Calculated properties

Calculations on CrMgRh₂ (space group P4/mmm, tetragonal) with WC yield a net moment of 0.56 μB/atom.
With r2SCAN, we obtain for CaMgO₇V₂ (space group C2, monoclinic) (remark: doubtful) a hole mass (harmonic mean over directions) of 4.408 m_e.
With r2SCAN, we obtain for Cs₂FGaH₄ (space group P4/mmm, tetragonal) (on the lattice of Cs2AlH4F) an onset of strong absorption (10 per μm) of 4.029 eV, a reflectance at 589 nm of 8.395 %, a refractive index at 589 nm of 1.816, an extinction coefficient at 589 nm of 0.001, a refractive index at 193 nm of 1.769 and an extinction coefficient at 193 nm of 0.635.
Calculations on Al₂As₃Ga₂Sb (space group R3m, rhombohedral) (on the lattice of Ga2Al2P3Sb) with PBEsol yield a bulk modulus of 93 GPa.
Measurements on unstrained NbSe2 (P-6m2) find a volume of 22.24 Å³/atom (diffraction). Calculations on 1T-NbSe2 (space group P-3m1) (+2.4% uniaxial strain along [11-20]) with r2SCAN+rVV10 yield a volume of 22.3 Å³/atom.
With MACE-MPA-0 (machine-learned potential), we obtain for InSbSe₂ (space group C2/c, monoclinic) an energy of formation of -0.23 eV/atom.
Calculations on AuBaMg (space group P-62m, hexagonal) with PBEsol yield an energy of formation of -0.53 eV/atom.
With MS0, we obtain for Cu₂GaNi₃ (space group Cmmm, orthorhombic) (+3% uniaxial strain along [001], other dimensions held) a theoretical band gap of 0.00 eV.
Calculations on Mn₂Pu (space group Fd-3m, cubic) with MACE-MPA-0 (machine-learned potential) yield a volume of 16.3 Å³/atom.
With LDA, we obtain for Li₇Pt (space group Fm-3m, cubic) (+3% biaxial strain in the (001) plane) a theoretical band gap of 0.00 eV.
Calculations on Sc₄Se₃Te₃ (space group R-3m, rhombohedral) (-1.5% biaxial strain in the (0001) plane) with r2SCAN+D3(BJ) yield a volume of 26.3 Å³/atom.
Calculations on AuBa₂P (space group R3m, rhombohedral) with HSE06 yield an energy of formation of -0.95 eV/atom.
With r2SCAN, we obtain for YGaN2 (space group P3m1) (at 3 GPa) a lattice constant a of 3.508 Å, a lattice constant c of 5.451 Å, a density of 5.334 g/cm³, a mean distance to the nearest neighbour of 2.014 Å and a mean distance from the Y site to its 4 nearest neighbours of 2.193 Å.
Calculations on InMnY (space group C2/m, monoclinic) with vdW-DF-cx (remark: doubtful: it includes the strain energy of another functional's geometry) yield an energy of formation of -0.15 eV/atom.
With PET-MAD-S 1.6 (machine-learned potential), we obtain for AlGa₂HfZn₃ (space group P1, triclinic) a volume of 17.8 Å³/atom.
With PET-OMAD-S (machine-learned potential), we obtain for SnSi6CGe6 (space group Cm) a shear modulus (Hill average) of 44.42 GPa, a Young's modulus (Hill average) of 112.3 GPa, a Poisson's ratio (Hill average) of 0.264, a Vickers hardness (empirical estimate) of 6.708 GPa, a longitudinal speed of sound in a polycrystal of 5.628 km/s and a transverse speed of sound in a polycrystal of 3.188 km/s.
With HSE06, we obtain for Fe₆GaTl (space group P4/mmm, tetragonal) (-1.5% biaxial strain in the (001) plane) a net moment of 2.06 μB/atom.
With MEAM (force field), we obtain for Co₂Fe₂Mn (space group Fmm2, orthorhombic) (+1.12% shear strain between [010] and [001]) an energy relative to the unstrained cell of 0.097 meV/atom and a shear stress of 0.240 GPa.
With AFQMC, we obtain for GaInN₂ (space group P-3m1, trigonal) a cohesive energy of 3.819 eV/atom.
With SCAN, we obtain for VMoO5 (space group P4/n) (remark: doubtful: it includes the strain energy of another functional's geometry) an energy of formation of -2.36 eV/atom.
Calculations on KNaNb₂S₆ (space group Cm, monoclinic) with PBEsol yield a volume of 22.2 Å³/atom.
In the lab, unstrained BMn (Cmcm) shows a saturation moment per atom of 0.77 μB (10 K, vibrating-sample magnetometry). Calculations on CrB-type BMn (+1.6% biaxial strain in the (010) plane) with PBEsol yield a net moment of 0.84 μB/atom.
With r2SCAN+rVV10, we obtain for Au₂Ge₇La₄Ni₆Si (space group I-42m, tetragonal) (+2% biaxial strain in the (001) plane) a volume of 17.9 Å³/atom.
With HSE06, we obtain for InMg₄Pt₃ (space group P4/mmm, tetragonal) a density of states within about 0.2 eV of the Fermi level of 0.270 states/eV per atom.